{"formula": "AlB2-type CrB2", "sg": "P6/mmm, no. 191", "case": "under biaxial strain of -1.5% in the (0001) plane", "xc": "LDA", "density of states within about 0.2 eV of the Fermi energy [states/eV per atom]": 0.822, "mean Fermi velocity ⟨vF⟩ [10⁵ m/s]": 2.981, "spin polarization around the Fermi energy [%]": 32.33, "largest local magnetic moment (spin contribution) [Bohr magnetons]": 0.266, "energy relative to the unstrained structure [meV atom⁻¹]": 6.473, "avg. in-plane stress (+ = tension) [GPa]": -8.534, "measured": "unstrained CrB2 (hexagonal C32 (AlB2-type), P6/mmm): ordered moment = 0.5 μB (single crystal, for Cr, neutron scattering)"}
{"formula": "Cu2Pt3Ti", "sg": "Cmmm, no. 65", "xc": "r2SCAN+SOC", "density of states within about 0.2 eV of the Fermi energy [states/eV per atom]": 0.373}
{"formula": "Sn2ZnNiU2", "sg": "P-6m2, no. 187", "case": "under biaxial strain of +3% in the (0001) plane", "xc": "r2SCAN", "density of states within about 0.2 eV of the Fermi energy [states/eV per atom]": 0.805, "spin polarization around the Fermi energy [%]": 41.40, "largest local magnetic moment (spin contribution) [Bohr magnetons]": 2.938, "energy relative to the unstrained structure [meV atom⁻¹]": 17.60, "avg. in-plane stress (+ = tension) [GPa]": 4.754}
{"formula": "CdO", "sg": "Pm-3m, no. 221", "xc": "PBEsol", "density of states within about 0.2 eV of the Fermi energy [states/eV per atom]": 0.293, "mean Fermi velocity ⟨vF⟩ [10⁵ m/s]": 1.596}
{"formula": "Co7Ta2", "sg": "C2/m, no. 12", "xc": "optB88-vdW", "density of states within about 0.2 eV of the Fermi energy [states/eV per atom]": 1.305, "spin polarization around the Fermi energy [%]": -51.51, "largest local magnetic moment (spin contribution) [Bohr magnetons]": 1.034}
{"formula": "Cr2La2CSi2", "sg": "I4/mmm, no. 139", "case": "P = 2 GPa", "xc": "HSE06", "density of states within about 0.2 eV of the Fermi energy [states/eV per atom]": 0.355}
{"formula": "RhMoW2", "sg": "R-3m, no. 166", "case": "cell parameters taken from W2MoCo", "xc": "PBEsol", "density of states within about 0.2 eV of the Fermi energy [states/eV per atom]": 1.072, "mean Fermi velocity ⟨vF⟩ [10⁵ m/s]": 3.906}
{"formula": "BaCuZnAl", "sg": "R3m", "xc": "WC", "density of states within about 0.2 eV of the Fermi energy [states/eV per atom]": 0.586, "mean Fermi velocity ⟨vF⟩ [10⁵ m/s]": 4.656}
{"formula": "MnCoZn2", "sg": "I4/mmm", "case": "at 9 GPa", "xc": "LDA", "density of states within about 0.2 eV of the Fermi energy [states/eV per atom]": 0.571, "mean Fermi velocity ⟨vF⟩ [10⁵ m/s]": 4.366, "spin polarization around the Fermi energy [%]": -35.56, "largest local magnetic moment (spin contribution) [Bohr magnetons]": 2.787, "magnetocrystalline anisotropy per atom (positive favours an easy axis over an easy plane) [meV atom⁻¹]": 0.103, "magnetocrystalline anisotropy constant K (K > 0 for an easy axis) [MJ/m³]": 1.490}
{"formula": "PtCoZr2Si2", "sg": "C2/m, no. 12", "xc": "LDA", "density of states within about 0.2 eV of the Fermi energy [states/eV per atom]": 0.504}
{"formula": "AuMgSb", "sg": "F-43m, no. 216", "case": "+2% (001) biaxial strain, out-of-plane dimension fixed", "xc": "r2SCAN", "density of states within about 0.2 eV of the Fermi energy [states/eV per atom]": 0.150, "energy relative to the unstrained structure [meV atom⁻¹]": 9.215, "avg. in-plane stress (+ = tension) [GPa]": 3.119}
{"formula": "La4O3", "sg": "I4/mmm, no. 139", "case": "under biaxial strain of -1% in the (001) plane", "xc": "r2SCAN", "density of states within about 0.2 eV of the Fermi energy [states/eV per atom]": 0.612, "energy relative to the unstrained structure [meV atom⁻¹]": 2.349, "avg. in-plane stress (+ = tension) [GPa]": -2.028}
{"formula": "CdAgY2", "sg": "P4/mmm, no. 123", "xc": "mBEEF", "density of states within about 0.2 eV of the Fermi energy [states/eV per atom]": 0.661, "mean Fermi velocity ⟨vF⟩ [10⁵ m/s]": 4.276}
{"formula": "Al8Nb", "sg": "I4/mmm, no. 139", "xc": "HISS", "density of states within about 0.2 eV of the Fermi energy [states/eV per atom]": 0.419}
{"formula": "La3CoO", "sg": "Pm-3m", "xc": "MVS", "density of states within about 0.2 eV of the Fermi energy [states/eV per atom]": 1.144, "spin polarization around the Fermi energy [%]": -6.04, "largest local magnetic moment (spin contribution) [Bohr magnetons]": 2.237}
{"formula": "Ge2HgS2Te", "sg": "P-3m1", "case": "at 3 GPa", "xc": "LDA (VWN)", "density of states within about 0.2 eV of the Fermi energy [states/eV per atom]": 0.208}
{"formula": "RuV5Ge2", "sg": "P-4m2, no. 115", "case": "ε_[100] = -1.6%, uniaxial", "xc": "r2SCAN", "density of states within about 0.2 eV of the Fermi energy [states/eV per atom]": 0.516, "energy relative to the unstrained structure [meV atom⁻¹]": 3.631, "uniaxial tensile stress (negative in compression) [GPa]": -5.598}
{"formula": "Co2CuAl4", "sg": "C2/m", "xc": "r2SCAN+rVV10", "density of states within about 0.2 eV of the Fermi energy [states/eV per atom]": 0.498, "spin polarization around the Fermi energy [%]": -46.68, "largest local magnetic moment (spin contribution) [Bohr magnetons]": 1.250}
{"formula": "IrMo3Ta4", "sg": "Pmmm, no. 47", "case": "under biaxial strain of +1.6% in the (001) plane", "xc": "PBEsol", "density of states within about 0.2 eV of the Fermi energy [states/eV per atom]": 0.565, "energy relative to the unstrained structure [meV atom⁻¹]": 9.613, "avg. in-plane stress (+ = tension) [GPa]": 5.776}
{"formula": "Ta2SiSeTe", "sg": "P3m1", "case": "+1% uniaxial strain along [1-100]", "xc": "r2SCAN+D3(BJ)", "density of states within about 0.2 eV of the Fermi energy [states/eV per atom]": 0.257, "energy relative to the unstrained structure [meV atom⁻¹]": 0.904, "uniaxial tensile stress (negative in compression) [GPa]": 1.369}
{"formula": "L12 PtFe3", "case": "UUD spin structure", "xc": "BEEF-vdW", "density of states within about 0.2 eV of the Fermi energy [states/eV per atom]": 1.731, "mean Fermi velocity ⟨vF⟩ [10⁵ m/s]": 1.713, "spin polarization around the Fermi energy [%]": 26.13, "largest local magnetic moment (spin contribution) [Bohr magnetons]": 2.516, "energy relative to the FM-initialized state [meV per Fe atom]": 182.0, "measured": "PtFe3 (ordered fcc, Pm-3m): ordered moment = 2.7 μB (for Fe)"}
{"formula": "Mo2NbSe4Te2", "sg": "P3m1, no. 156", "xc": "LDA", "density of states within about 0.2 eV of the Fermi energy [states/eV per atom]": 0.523, "largest local magnetic moment (spin contribution) [Bohr magnetons]": 0.001}
{"formula": "Zr3Hf2N4", "sg": "P-3m1, no. 164", "xc": "r2SCAN", "remark": "doubtful: the average over energy may be far from the value at the Fermi level itself, and can even change the other way", "density of states within about 0.2 eV of the Fermi energy [states/eV per atom]": 0.383}
{"formula": "InAg2Ca3", "sg": "P4/mmm, no. 123", "xc": "revTPSS", "remark": "doubtful", "density of states within about 0.2 eV of the Fermi energy [states/eV per atom]": 0.669}
{"formula": "Ta2V2C3", "sg": "R3m", "xc": "PBEsol", "density of states within about 0.2 eV of the Fermi energy [states/eV per atom]": 0.467}
{"formula": "Bi4CdPd3Sr2", "sg": "P-4m2, no. 115", "xc": "r2SCAN", "remark": "doubtful", "density of states within about 0.2 eV of the Fermi energy [states/eV per atom]": 0.312}
{"formula": "Al5N2P2As", "sg": "I-4m2, no. 119", "xc": "LDA", "density of states within about 0.2 eV of the Fermi energy [states/eV per atom]": 0.067}
{"formula": "Ag3Au4Pd", "sg": "I4/mmm, no. 139", "case": "under biaxial strain of +1.2% in the (001) plane", "xc": "optB88-vdW", "density of states within about 0.2 eV of the Fermi energy [states/eV per atom]": 0.303}
{"formula": "WCrPb2O6", "sg": "Fm-3m, no. 225", "xc": "TASK", "density of states within about 0.2 eV of the Fermi energy [states/eV per atom]": 0.292, "spin polarization around the Fermi energy [%]": -55.53, "largest local magnetic moment (spin contribution) [Bohr magnetons]": 2.858}
{"formula": "hexagonal close-packed Ti", "xc": "optB88-vdW", "density of states within about 0.2 eV of the Fermi energy [states/eV per atom]": 1.172, "mean Fermi velocity ⟨vF⟩ [10⁵ m/s]": 2.450}
{"formula": "SmTeF", "sg": "P4/nmm, no. 129", "xc": "PBEsol", "density of states within about 0.2 eV of the Fermi energy [states/eV per atom]": 3.511, "spin polarization around the Fermi energy [%]": 86.88, "largest local magnetic moment (spin contribution) [Bohr magnetons]": 5.303}
{"formula": "BiScS", "sg": "P4/nmm, no. 129", "xc": "HSE06", "remark": "doubtful: the k-mesh, or the interpolation on it, may be too coarse", "density of states within about 0.2 eV of the Fermi energy [states/eV per atom]": 0.054}